HSE06+D3(BJ) gives Hf2NbS5Te (Cm) a theoretical bandgap of 0.0 eV.
DFT (r2SCAN) predicts that K2SrMnV2O8 (P-3m1) has a m_e* of 2.05 m_e.
hybrid DFT (HSE06) predicts that MoPt2Se4Te2 (Cm) has a theoretical bandgap of 0.0 eV.
PBEsol+DMFT gives Ti5Cu6Al (Immm) a largest local d moment surviving at long times in the paramagnet of 0.727 Bohr magnetons, a maximum short-time (τ = 0) d-shell moment of 1.761 Bohr magnetons and a quasiparticle mass renormalisation of 1.505.
Experiment gives AgAlO2 (Pna21) a band gap of 2.8 eV (powder). DD-r2SCANH gives 2H delafossite silver aluminium oxide a theoretical bandgap of 3.3 eV.
DFT-PBEsol predicts that IrRu8 (I4/mmm) has an elastic stiffness c33 of 550.7 GPa, an elastic stiffness c44 of 281.7 GPa, a Poisson's ratio (Hill) of 0.239, an aggregate compressional wave velocity V_P of 6.839 km/s, a polycrystalline shear wave velocity of 4.006 km/s and a θ_D from elastic constants of 556.2 K.
DFT-PBEsol gives Hf2Zr2C2SeS (P3m1) (P3m1 configuration, 37% heteroatomic pairs) an electronic DOS in a window of about ±0.4 eV centered on the Fermi energy of 0.201 states/eV per atom and a ΔE relative to the P-6m2 ordered structure (32% unlike pairs) of 0.467 meV per atom.
hybrid DFT (HSE06) gives In2Pd6B (Fm-3m) (remark: doubtful: it includes the strain energy of another functional's geometry) an enthalpy of formation of -0.7 eV per atom.
hybrid DFT (HSE06) predicts that KPuCO5 (P6_3/mmc) has a net spin moment of 0.4 μB per atom.
EV93 predicts that CuBeSe2 (I-42d) (ε_[110] = +0.5%, uniaxial) has an electronic DOS in a window of about ±0.2 eV centered on the Fermi energy of 0.701 states/eV per atom.
DFT (LDA) predicts that a freestanding sheet of As5P (biaxial in-plane strain ε = +1.5%) has a hole effective mass (harmonic mean over directions) of 0.097 m_e.
hybrid DFT (HSE06) predicts that La2MnIr3P4 (P-4m2) has a theoretical bandgap of 0.0 eV.
PET-MAD-S 1.6 (machine-learned potential) predicts that BaSrSeTe (R3m) has a lowest ω_opt(Γ) (< 0 if imaginary) of 80.13 cm⁻¹.
Measurements on unstrained CdAl2Se4 (I-4) find a band gap of 3.08 eV (13 K, optical energy gap). DFT (r2SCAN) predicts that cadmium aluminum selenide (CdAl2Se4) (I-4) (in the CdAl2S4 lattice) has a theoretical bandgap of 3.0 eV.
MACE-MPA-0 (machine-learned potential) predicts that Mg5CuIn (P4/mmm) has an isotropic shear modulus μ (Hill approximation) of 20.97 GPa, an E_Hill of 53.47 GPa, an elastic stiffness c11 of 66.46 GPa, an elastic stiffness c12 of 24.53 GPa, an elastic stiffness c13 of 30.06 GPa and an elastic stiffness c33 of 54.60 GPa.
DFT (r2SCAN) predicts that Ti3VN4 (Cmmm) (biaxially strained by -1.5% in the (001) plane) has an a-axis length of 5.847 angstrom, a unit-cell edge length b of 8.290 angstrom, a c lattice constant of 3.007 angstrom, a calculated density of 5.709 g/cc, an average nearest-neighbor distance ⟨d_NN⟩ of 2.072 angstrom and a shortest center-to-vertex distance in the Ti coordination polyhedron of 2.072 angstrom.
DFT (r2SCAN) predicts that BaSrRu2O6 (P3m1) has a volume of 14 Å3/atom.
DFT-PBEsol gives Ag2Li2MoO4 (C2/m) (in the Na2Li2MoO4 lattice) a net spin moment of 0.1 μB per atom.
MS1 predicts that Pt5AuP (P4/mmm) has an electronic DOS in a window of about ±0.2 eV centered on the Fermi energy of 0.669 states/eV per atom.
DFT (r2SCAN) gives FeIrPt6 (I4/mmm) (biaxially strained by -1% in the (001) plane) a volume of 15 Å3/atom.
DFT (r2SCAN) gives FeCu12In3 (P4/mmm) (in the FePt12In3 lattice) an electronic DOS in a window of about ±0.4 eV centered on the Fermi energy of 0.419 states/eV per atom, a spin polarisation of the electronic states near the Fermi level of -22.67 % and a maximum site-projected spin moment of 3.183 Bohr magnetons.
vdW-DF-cx predicts that BaAg2AlSe4 (I-42m) (remark: doubtful: it includes the strain energy of another functional's geometry) has an enthalpy of formation of -0.9 eV per atom.
HLE17 gives Ag2HfSO6 (Fm-3m) a m_e* of 0.53 m_e.
SevenNet-0 (machine-learned potential) predicts that Ag7Tl (Fm-3m) has a bulk modulus B_0 of 77 GPa.